First-principles data

We ran r2SCAN+rVV10 on rock-salt BaO in Fm-3m and found that its volume is 21 Å³ per atom. We ran r2SCAN on Al5Mn in R-3c (spin polarization neglected) and found that its volume is 14 Å³ per atom. We ran revTPSS on Co2Si2Zr in I4/mmm and found that its volume is 13 Å³ per atom. Measurements on Pt3Ti (Pm-3m) find a volume of 14.80 Å³/atom (diffraction). We ran r2SCAN on L12 Pt3Ti in Pm-3m and found that its volume is 15 Å³ per atom. As measured, AsMnRh (P-62m) has a volume of 15.02 Å³/atom (diffraction). When AsMnRh in P-62m is calculated with r2SCAN, the volume is 15 Å³ per atom. We ran r2SCAN+rVV10 on In5P3S3 in Pmm2 and found that its volume is 26 Å³ per atom. When B2Co5SiTi2 in P4/mbm is calculated with r2SCAN, the volume is 10 Å³ per atom. In experiments on V9O17 (P-1), the volume is 9.96 Å³/atom (diffraction). When V9O17 in P-1 is calculated with r2SCAN+U, the volume is 10 Å³ per atom. When SbSc5Te5 in C2/m is calculated with r2SCAN, the volume is 27 Å³ per atom. We ran r2SCAN on AlNi4 in I4/m and found that its volume is 11 Å³ per atom. Experiment gives Ni2O4Si (Fd-3m) a volume of 9.30 Å³/atom (296 K, diffraction). We ran HSE06 on gamma-Ni2O4Si and found that its volume is 9 Å³ per atom. When Ag8Pt in I4/mmm is calculated with r2SCAN, the volume is 17 Å³ per atom. When GeHgTe in Pnma is calculated with r2SCAN+rVV10, the volume is 30 Å³ per atom. We ran r2SCAN on C4TaZr3 in Pm-3m and found that its volume is 12 Å³ per atom. When CoIrO4 in Cmmm is calculated with r2SCAN, the volume is 10 Å³ per atom. When Al5Co2Ta in I4/mmm is calculated with r2SCAN, the volume is 13 Å³ per atom. We ran r2SCAN+D4 on C6N6O3 in P21 and found that its volume is 13 Å³ per atom. We ran r2SCAN on MgN2Zr in I41/amd and found that its volume is 11 Å³ per atom. Experimentally, (C6H16O2N2)(HI2O6)(IO3) (P21) has a volume of 9.99 Å³/atom (293 K, diffraction). We ran r2SCAN+rVV10 on (C6H16O2N2)(HI2O6)(IO3) in P21 and found that its volume is 10 Å³ per atom. We ran r2SCAN on Bi2GdTh in R-3m and found that its volume is 33 Å³ per atom. When CaO6PbZr2 in Pmc21 is calculated with r2SCANh, the volume is 14 Å³ per atom. When Fe2Ni3 in C2/m is calculated with r2SCAN, the volume is 11 Å³ per atom. We ran r2SCAN on CaO9W3 in Cmcm and found that its volume is 14 Å³ per atom. We ran r2SCAN on O5TeZn2 in C2/c and found that its volume is 11 Å³ per atom. We ran r2SCAN on O4ScY in Cm and found that its volume is 12 Å³ per atom. When Nd3Ni2Sn7 in Cmmm is calculated with r2SCAN, the volume is 24 Å³ per atom. We ran r2SCAN on Ba2CuS3 in Immm and found that its volume is 27 Å³ per atom. When N2V3 in R-3c is calculated with r2SCAN, the volume is 10 Å³ per atom. When ILi (Fm-3m) is measured, the volume is 27.00 Å³/atom (diffraction). When ILi in P63mc is calculated with r2SCAN, the volume is 33 Å³ per atom. We ran r2SCAN on Zr3TaSi2 in Fmm2 and found that its volume is 18 Å³ per atom. We ran r2SCAN on Fe3Zn4 in I4/mmm and found that its volume is 13 Å³ per atom. When GeNSr in P4/nmm is calculated with r2SCAN, the volume is 19 Å³ per atom.